Simulation summary

Q: What does r2SCAN give for tetragonal Zr3SiO8 in I-42m?
A: The a-axis length is 4.966 angstrom and the unit-cell parameter c is 10.46 angstrom.

When Cs2PdHgCl6 (I4/mmm) is measured, a = 7.432, c = 10.874 Å (diffraction).
Task: estimate the r2SCAN result for Cs2PdHgCl6 in I4/mmm.
Answer: a-axis length 7.491 angstrom and unit-cell parameter c 10.76 angstrom

Task: estimate the HSE06 result for Au substituting for Mg in MgC2 in P42/mnm (1 in 16).
Answer: a-axis length 3.925 angstrom, unit-cell parameter c 4.973 angstrom, mean dopant-site bond length (CN = 2) 2.042 angstrom and change in average atomic volume 0.371 %

Q: What does r2SCAN give for Si substituting for Al in Zr2InAl in I4/mmm (1 in 8)?
A: The a-axis length is 4.358 angstrom, the unit-cell parameter c is 8.638 angstrom, the mean dopant-site bond length (CN = 12) is 3.065 angstrom and the change in average atomic volume is -0.501 %.

Q: What does r2SCAN give for HfTiZnGa in I-4m2?
A: The a-axis length is 4.143 angstrom and the unit-cell parameter c is 7.737 angstrom.

Q: What does r2SCAN give for a P(As) center in tetragonal BaPt2As2 in I4/mmm (substitution level 1/10)?
A: The a-axis length is 4.700 angstrom, the unit-cell parameter c is 9.836 angstrom, the mean dopant-site bond length (CN = 4) is 2.420 angstrom and the change in average atomic volume is -0.565 %.

Q: What does r2SCAN give for an In(Zn) center in ilmenite-type zinc metatitanate (substitution level 1/8)?
A: The a-axis length is 5.097 angstrom, the unit-cell parameter c is 13.96 angstrom, the mean dopant-site bond length (CN = 6) is 2.163 angstrom and the change in average atomic volume is 1.699 %.

Q: What does r2SCAN give for a Pd(Au) center (next to 6 Al) in orthorhombic Sr2Au5Al5 in Pmmm (substitution level 1/10)?
A: The a-axis length is 4.333 angstrom, the cell parameter along the b axis is 5.543 angstrom, the unit-cell parameter c is 9.939 angstrom, the mean dopant-site bond length (CN = 6) is 2.673 angstrom and the change in average atomic volume is -0.744 %.

Q: What does r2SCAN give for a Hf(Nb) center in cubic NbMo in Pm-3m (doped with 12.5% hafnium)?
A: The a-axis length is 3.229 angstrom, the mean dopant-site bond length (CN = 8) is 2.820 angstrom and the change in average atomic volume is 0.876 %.

Q: What does r2SCAN give for Pd7Al3 in P-1?
A: The a-axis length is 4.059 angstrom, the cell parameter along the b axis is 5.416 angstrom and the unit-cell parameter c is 7.082 angstrom.

Q: What does r2SCAN give for an Ir(Co) center in rhombohedral Hf2MnCo3 in R-3m (substitution level 1/12)?
A: The a-axis length is 4.972 angstrom, the unit-cell parameter c is 11.96 angstrom, the mean dopant-site bond length (CN = 6) is 2.544 angstrom and the change in average atomic volume is 1.563 %.

Task: estimate the r2SCAN result for a P(Sb) center (site 3 of 3) in monoclinic Ga2AlAsSb2 in P2 (substitution level 1/8).
Answer: a-axis length 5.940 angstrom, cell parameter along the b axis 5.942 angstrom, unit-cell parameter c 9.335 angstrom, mean dopant-site bond length (CN = 4) 2.409 angstrom and change in average atomic volume -2.962 %

Q: What does PBEsol give for monoclinic La6SbBi5 in C2/m?
A: The a-axis length is 8.007 angstrom, the cell parameter along the b axis is 13.86 angstrom, the unit-cell parameter c is 8.006 angstrom, the crystal density is 7.928 g/cc, the mean nearest-neighbour distance is 3.253 angstrom and the conventional unit cell angle β is 109.4 °.

Q: What does r2SCAN give for Pb3SnSeTe3 in P4mm?
A: The a-axis length is 4.540 angstrom and the unit-cell parameter c is 12.95 angstrom.

Task: estimate the r2SCAN result for Sn substituting for Ga in Sc4Pd2AuGa in R-3m (1 in 4).
Answer: a-axis length 4.724 angstrom, unit-cell parameter c 23.30 angstrom, mean dopant-site bond length (CN = 14) 3.103 angstrom and change in average atomic volume 1.200 %

Task: estimate the PBEsol result for PbSn2ZnSe3S in P1.
Answer: a-axis length 4.074 angstrom, cell parameter along the b axis 6.875 angstrom, unit-cell parameter c 8.058 angstrom, crystal density 6.136 g/cc, mean nearest-neighbour distance 2.580 angstrom and mean nearest-neighbour distance of S 2.419 angstrom

Q: What does HSE06 give for a Si(S) center in tetragonal platinum(II) sulfide in P42/m (doped with 12.5% silicon)?
A: The a-axis length is 6.396 angstrom, the unit-cell parameter c is 6.732 angstrom, the mean dopant-site bond length (CN = 4) is 2.363 angstrom and the change in average atomic volume is 0.732 %.

Q: What does PBEsol give for a Se(Te) center (4-fold site) in monoclinic AuInTe2 in P21 (substitution level 1/16)?
A: The a-axis length is 6.673 angstrom, the cell parameter along the b axis is 4.411 angstrom, the unit-cell parameter c is 7.703 angstrom, the mean dopant-site bond length (CN = 4) is 2.787 angstrom and the change in average atomic volume is -0.637 %.

Task: estimate the rVV10 result for GeC in P2/m.
Answer: a-axis length 5.901 angstrom, cell parameter along the b axis 3.342 angstrom and unit-cell parameter c 6.877 angstrom

Task: estimate the HSE06 result for orthorhombic ordered ZnS0.25Se0.5Te0.25 in Amm2.
Answer: a-axis length 4.064 angstrom, cell parameter along the b axis 8.131 angstrom, unit-cell parameter c 11.49 angstrom, crystal density 5.064 g/cc, mean nearest-neighbour distance 2.434 angstrom and average distance from Zn to its 4 nearest neighbors 2.491 angstrom

Task: estimate the PBEsol result for a (10-10) surface slab of Mn3Sn (film thickness ~9 Å) (remark: doubtful).
Answer: a-axis length 4.247 angstrom, cell parameter along the b axis 5.366 angstrom, mean nearest-neighbour distance 2.422 angstrom and z_max − z_min of the atomic positions 8.103 angstrom

Q: What does r2SCAN give for B substituting for Si (site 4 of 4) in PtSi4P4 in P1 (1 in 16)?
A: The a-axis length is 5.067 angstrom, the cell parameter along the b axis is 5.909 angstrom, the unit-cell parameter c is 6.080 angstrom, the mean dopant-site bond length (CN = 4) is 2.085 angstrom and the change in average atomic volume is -2.351 %.

Q: What does r2SCAN give for an As(Te) center (site 1 of 3) in orthorhombic CuHg2AlTe4 in Pmn21 (doped with 12.5% arsenic)?
A: The a-axis length is 8.733 angstrom, the cell parameter along the b axis is 7.614 angstrom, the unit-cell parameter c is 7.271 angstrom, the mean dopant-site bond length (CN = 4) is 2.480 angstrom and the change in average atomic volume is -3.079 %.

Task: estimate the r2SCAN result for In2Ga2SnO8 in P-1.
Answer: a-axis length 3.164 angstrom, cell parameter along the b axis 6.039 angstrom and unit-cell parameter c 8.706 angstrom

Measurements on Cs2TiF6 (Fm-3m) find a = 8.96 Å (cubic, X-ray diffraction).
Task: estimate the r2SCAN result for cubic cesium hexafluorotitanate in Fm-3m.
Answer: a-axis length 9.034 angstrom

Q: What does r2SCAN give for MgZn3S3Te in Pm?
A: The a-axis length is 6.546 angstrom, the cell parameter along the b axis is 3.990 angstrom and the unit-cell parameter c is 6.894 angstrom.

Q: What does PBEsol give for a (010) surface slab of RuPdO4 (~10 Å slab cut parallel to the {110} planes of the tetragonal parent structure)?
A: The a-axis length is 3.138 angstrom, the cell parameter along the b axis is 6.326 angstrom, the mean nearest-neighbour distance is 1.944 angstrom and the z_max − z_min of the atomic positions is 8.723 angstrom.

In experiments on BaCuSF (P4/nmm), a = 4.123, c = 9.033 Å.
Task: estimate the HSE06 result for tetragonal barium copper sulfur fluoride in P4/nmm.
Answer: a-axis length 4.117 angstrom, unit-cell parameter c 9.061 angstrom, crystal density 5.449 g/cc, mean nearest-neighbour distance 2.531 angstrom and smallest interatomic separation 2.446 angstrom

Q: What does PBEsol give for a Si(Al) center in hexagonal CePd2Al3 in P6/mmm (doped with 16.7% silicon)?
A: The a-axis length is 5.358 angstrom, the unit-cell parameter c is 4.175 angstrom, the mean dopant-site bond length (CN = 8) is 2.624 angstrom and the change in average atomic volume is -1.545 %.

Q: What does r2SCAN give for an Ag(Zn) center (site 3 of 3) in tetragonal SrZn11 in I41/amd (substitution level 1/22)?
A: The a-axis length is 10.65 angstrom, the unit-cell parameter c is 6.813 angstrom, the mean dopant-site bond length (CN = 10) is 2.741 angstrom and the change in average atomic volume is 1.108 %.

Q: What does PBEsol give for orthorhombic CoPd3Ni3 in Imm2?
A: The a-axis length is 2.629 angstrom, the cell parameter along the b axis is 3.546 angstrom, the unit-cell parameter c is 18.55 angstrom, the crystal density is 10.65 g/cc, the mean nearest-neighbour distance is 2.487 angstrom and the smallest interatomic separation is 2.357 angstrom.

Task: estimate the r2SCAN result for monoclinic SrLa2P in Cm.
Answer: a-axis length 7.232 angstrom, cell parameter along the b axis 4.175 angstrom and unit-cell parameter c 10.94 angstrom